{"formula": "ordered GeSe₀.₈Te₀.₂", "sg": "C2/m", "case": "at 1.5 GPa", "xc": "PBEsol", "volume [Å³ per atom]": 21.7}
{"formula": "Ga2NAs", "sg": "R3m", "case": "+1.5% uniaxial strain along [1-100], other dimensions held", "xc": "PBE", "density of states within about 0.2 eV of the Fermi level [states/eV per atom]": 0.138, "energy relative to the unstrained cell [meV/atom]": 1.650, "uniaxial stress, positive in tension [GPa]": 1.925}
{"formula": "ordered Ga₀.₅Al₀.₅P", "sg": "P3m1", "case": "P3m1 order with 38% unlike pairs", "xc": "PET-OMat-S (machine-learned potential)", "energy of formation [eV per atom]": -0.52}
{"formula": "Fe3Sn", "sg": "P63/mmc", "case": "no spin", "xc": "BLYP", "calculated band gap [eV]": 0.00}
{"formula": "Ag₃Cu₃GaSb", "sg": "R3m", "xc": "LAK", "density of states within about 0.2 eV of the Fermi level [states/eV per atom]": 0.248}
{"formula": "wurtzite AlAs", "case": "on the lattice of GaAs", "xc": "LDA", "bulk modulus [GPa]": 77, "experiment": "unstrained AlAs (zincblende, F-43m): bulk modulus = 77 GPa"}
{"formula": "MnFe₃N", "sg": "Pm-3m", "xc": "PBEsol", "spin polarisation near the Fermi level [%]": -13.15, "largest spin moment on one atom [μB]": 3.510}
{"formula": "ordered PbS₀.₅Se₀.₅", "sg": "R-3m", "xc": "PBEsol", "volume [Å³ per atom]": 27.0}
{"formula": "InS", "sg": "C2/m", "xc": "PBE+D3(BJ)", "lattice constant a [Å]": 11.67, "lattice constant b [Å]": 3.969, "lattice constant c [Å]": 4.244, "density [g/cm³]": 5.314, "mean distance to the nearest neighbour [Å]": 2.550, "β of the conventional cell [°]": 111.0, "experiment": "InS (orthorhombic, Pnnm): density = 5.2 g/cm³ (298 K)"}
{"formula": "ordered Hf₀.₈Zr₀.₂Se₂", "case": "isolated sheet", "xc": "LDA", "ionization potential [eV]": 5.60}
{"formula": "Sn2ZrTiO6", "sg": "Amm2", "xc": "WC", "remark": "doubtful: it relaxed to a cell whose proportions differ from the given one's by over 8%", "volume [Å³ per atom]": 13.5}
{"formula": "Ba₅Ge₃H", "sg": "I4/mcm", "xc": "PBE+D3(BJ)", "volume [Å³ per atom]": 33.7}
{"formula": "SnSSe", "sg": "R3m", "xc": "PBE", "lattice constant a [Å]": 7.648, "lattice constant c [Å]": 18.69, "density [g/cm³]": 4.835, "mean distance to the nearest neighbour [Å]": 2.654}
{"formula": "Si₂CN₄", "sg": "Aea2", "xc": "PBE+D3(BJ)", "volume [Å³ per atom]": 13.1}
{"formula": "Zr₂S₂SeTe", "sg": "P3m1", "xc": "PBE+D3(BJ)", "energy of formation [eV per atom]": -1.23}
{"formula": "LiMg₁₄SbO₁₆", "sg": "P4/mmm", "case": "-1.5% biaxial strain in the (110) plane", "xc": "PBEsol", "calculated smallest direct gap [eV]": 1.504}
{"formula": "AuAgSn₂In₂", "sg": "P-6m2", "xc": "PET-OMat-S (machine-learned potential)", "remark": "without LO-TO splitting", "top optical phonon [cm⁻¹]": 123}
{"formula": "GaB₃N₃P", "sg": "Pmm2", "case": "at 8 GPa", "xc": "rev-vdW-DF2", "hole mass (harmonic mean over directions) [m_e]": 0.591}
{"formula": "Al5N2P3", "sg": "Imm2", "xc": "PBEsol", "energy of formation [eV per atom]": -0.74}
{"formula": "hcp Li", "sg": "P63/mmc", "case": "+1% uniaxial strain along [11-20]", "xc": "MEAM (force field)", "lowest optical phonon at the zone centre (negative if imaginary) [cm⁻¹]": 124.5}
{"formula": "Hf₂NbTi₃C₆", "sg": "C2/m", "case": "-1.2% biaxial strain in the (001) plane", "xc": "PBEsol", "density of states within about 0.4 eV of the Fermi level [states/eV per atom]": 0.213}
{"formula": "NbW3Se8", "sg": "Imm2", "xc": "PBE+D3(BJ)", "longest distance from Se to its first shell of neighbours [Å]": 2.583}
{"formula": "PtAgSn₂", "sg": "P-3m1", "xc": "PET-OMat-S (machine-learned potential)", "shear modulus (Hill average) [GPa]": 19.16, "Young's modulus (Hill average) [GPa]": 52.51, "elastic constant C11 [GPa]": 78.71, "elastic constant C12 [GPa]": 51.17, "elastic constant C13 [GPa]": 62.31, "elastic constant C33 [GPa]": 119.9}
{"formula": "alpha-quartz SiO₂", "case": "at 16 GPa", "xc": "PBEsol", "volume [Å³ per atom]": 9.9, "experiment": "SiO2 (P3121) at ambient pressure: volume = 12.56 Å³/atom (diffraction)"}